Simulation summary

Hf3N2O3 in Cmc21, S substituting for N (3-fold site), 1 in 8 | r²SCAN | cell length a 3.925 angstrom | lattice parameter b 10.74 angstrom | lattice constant c 10.81 angstrom | ⟨dNN⟩ (dopant site, 3-fold coordination) 2.486 angstrom | ΔV/V (per-atom volumes) 1.671 %
Co2Sc in P63/mmc | HSE03 | average DOS within approximately ±0.4 eV of the Fermi level 0.397 states/eV per atom | spin polarisation of the electronic states near the Fermi level 11.25 % | maximum site-projected spin moment 1.894 Bohr magnetons
Al2LaSc in P4/mmm, (110)-oriented surface, film thickness 12.5 Å | PET-OMat-S (machine-learned potential) | surface energy σ 1.0 J/m2
PbSSeSn in R-3m, (10-10)-oriented surface, film thickness 3.6 Å | GGA-PBEsol | E_vac − E_VBM 4.6 eV
Ga2IrSr2 in C2/m, (010)-oriented surface, film thickness 6.5 Å | GGA-PBEsol | surface energy σ 0.9 J/m2
GeMgTa, (001)-cut slab, about 14 Å thick, orientation given in the ordered crystal's axes, with aluminum in place of the outermost magnesium | r²SCAN | calculated Eg 0.0 eV
CaGePt in Imm2 | SCAN+rVV10 | calculated Eg 0.0 eV
Cu2SSe2Si in Cmc21 | HSE | cell length a 11.52 angstrom | lattice parameter b 6.636 angstrom | lattice constant c 6.221 angstrom | density 4.821 g/cm^3 | average nearest-neighbour interatomic distance 2.249 angstrom | mean bond length at the Cu site for 4-fold coordination 2.410 angstrom
Mo3Nb2Ta in Cmm2, (100)-oriented surface, film thickness 9.6 Å | GGA-PBEsol | surface energy σ 3.4 J/m2
IrO4Y in P21/c, (001)-oriented surface, film thickness 7.2 Å | SCAN+rVV10 | electron affinity 4.9 eV
Fe2IrZn in Cmmm, point defect Ir_Zn^{0}, 32 atoms per supercell | r²SCAN (remark: doubtful: it relaxed to a cell whose proportions differ from the given one's by over 8%) | average DOS within approximately ±0.4 eV of the Fermi level 0.574 states/eV per atom | spin polarisation of the electronic states near the Fermi level -27.26 % | net μ_spin per cell 52.52 Bohr magnetons | maximum site-projected spin moment 3.096 Bohr magnetons
PdSe2 in Pa-3, (010) surface, 6.0 Å film | PET-OMat-S (machine-learned potential) | surface energy σ 0.2 J/m2
CuGaMg4 in I422, point defect Ag_Mg, site fraction 1/16 | r²SCAN | average DOS within approximately ±0.4 eV of the Fermi level 0.339 states/eV per atom
MgCo6P4 in P-6m2, C substituting for P (9-fold site), 1 in 12 | LDA (remark: doubtful: it includes the strain energy of another functional's geometry) | energy of substitution 3.2 eV
HgMgTe4Zn2 in I-4 | vdW-DF2 (remark: doubtful: it includes the strain energy of another functional's geometry) | formation enthalpy -0.5 eV/atom
Ge3Y2 in Immm, (001)-oriented surface, film thickness 8.3 Å | optB88-vdW (remark: doubtful: it includes the strain energy of another functional's geometry) | surface energy σ 1.9 J/m2
TaMnPt2 in I4/mmm, Hf substituting for Ta, 1 in 9 | r²SCAN | average DOS within approximately ±0.4 eV of the Fermi level 0.538 states/eV per atom | spin polarisation of the electronic states near the Fermi level -42.54 % | net μ_spin per cell 28.6 Bohr magnetons | maximum site-projected spin moment 3.622 Bohr magnetons
CoCu3 in C2/m, (010) surface, 4.9 Å film | HISS | average DOS within approximately ±0.2 eV of the Fermi level 0.330 states/eV per atom | maximum site-projected spin moment 1.975 Bohr magnetons
KO9Rb2Ta3 in P3m1 | r²SCAN (remark: doubtful) | hole conductivity effective mass (directional harmonic mean) 1.479 m₀
AlNi4ZnZr2 in P-3m1, (10-10)-oriented surface, film thickness 10.5 Å | HSE | average DOS within approximately ±0.2 eV of the Fermi level 0.436 states/eV per atom
TlO3Cl in R3m | HSE (remark: doubtful: it relaxed to a cell whose proportions differ from the given one's by over 8%) | average volume per atom 19 Å³/atom
NiRu5 in R32, (10-10)-oriented surface, film thickness 5.3 Å | GGA-PBEsol | electron work function 4.6 eV
HfPtSr in P4/nmm | GGA-PBEsol | calculated Eg 0.0 eV
Sr3Ir4Sn4 in I-42m, neutral Sn-on-Sr antisite, 33-atom cell, from the pure elements | MS-PBEl (remark: doubtful: it includes the strain energy of another functional's geometry) | formation energy 2.3 eV
B2 MnPd | GGA-PBEsol (remark: not the ground state) | average DOS within approximately ±0.4 eV of the Fermi level 0.574 states/eV per atom | spin polarisation of the electronic states near the Fermi level -42.10 % | maximum site-projected spin moment 3.988 Bohr magnetons [expt.: MnPd (P4/mmm): ordered moment 4.4 μB (for Mn, neutron diffraction)]
AsBr6Fr2Na in Fm-3m, point defect Va_Na^{0}, 40-atom cell, chemical potentials of the pure elements | HSE (remark: doubtful: it includes the strain energy of another functional's geometry) | formation energy 3.8 eV
RuV4W in Cmmm, (100)-oriented surface, film thickness 6.3 Å | r²SCAN+SOC | electron work function 4.8 eV
TiVFeCo in F-43m, (110) surface, 4.1 Å film | PBEsol+SOC (remark: doubtful) | total magnetic moment per atom 0.0 Bohr magnetons per atom
chalcopyrite AlCuS2, point defect O_S, site fraction 1/16 | HSE12s | calculated widest band gap in the vicinity of the Fermi level 3.190 eV | calculated energy gap between occupied and unoccupied states 3.190 eV [expt.: undoped AlCuS2 (I-42d): band gap 3.49 eV (300 K, optical)]
HgSe6Zn5 in P1 | HSE06+D3(BJ) (remark: doubtful: it includes the strain energy of another functional's geometry) | mixing enthalpy with respect to P3221 HgSe and P3221 ZnSe 20.72 meV per atom
SrCuMnSe3 in P21/m | HSEsol | maximum site-projected spin moment 4.306 Bohr magnetons
AlCoMo3Nb3 in R3, point defect Pd_Co, site fraction 1/4 | SOGGA | average DOS within approximately ±0.4 eV of the Fermi level 1.072 states/eV per atom | spin polarisation of the electronic states near the Fermi level 0.21 % | net μ_spin per cell 5.931 Bohr magnetons | maximum site-projected spin moment 1.114 Bohr magnetons